{"formula": "AlAs3GaIn", "sg": "P63mc", "xc": "DFT (LDA)", "computed band gap E_g [eV]": 0.00}
{"formula": "CuTaTi", "sg": "P4/nmm", "case": "P = 3 GPa", "xc": "DFT-HSE06", "computed band gap E_g [eV]": 0.00}
{"formula": "ordered Sc2P0.5As0.5Bi", "sg": "P2/m", "case": "P = 0.5 GPa", "xc": "DFT-HSE06", "computed band gap E_g [eV]": 0.00}
{"formula": "C2SiTi", "sg": "Pmn21", "xc": "DFT-PBEsol", "computed band gap E_g [eV]": 0.99}
{"formula": "ordered In0.5Al0.5Zr3", "sg": "P4/mmm", "xc": "DFT-r2SCAN", "computed band gap E_g [eV]": 0.00}
{"formula": "ScMg3", "sg": "P63/mmc", "xc": "DFT-HSE06", "computed band gap E_g [eV]": 0.00}
{"formula": "BaCdGaPd", "sg": "R3m", "case": "cell parameters taken from BaPdInGa", "xc": "DFT-PBEsol", "computed band gap E_g [eV]": 0.00}
{"formula": "InNi3", "sg": "I4/mmm", "xc": "DFT-HSE06", "computed band gap E_g [eV]": 0.00, "lab value": "InNi3 (P63/mmc): band gap 0 eV (a metal, no gap)"}
{"formula": "AgBHg2Se4", "sg": "I-4", "case": "+1.6% equibiaxial strain in (001)", "xc": "DFT-PBEsol", "computed band gap E_g [eV]": 0.00}
{"formula": "BrFSn", "sg": "P21/m", "xc": "DD-RSH-CAM", "computed band gap E_g [eV]": 3.55}
{"formula": "Pt5Rh", "sg": "Cmmm", "xc": "PBEsol+DMFT", "computed band gap E_g [eV]": 0.00}
{"formula": "CuF2", "sg": "Cmce", "xc": "HSE06+D3(BJ)", "computed band gap E_g [eV]": 3.95}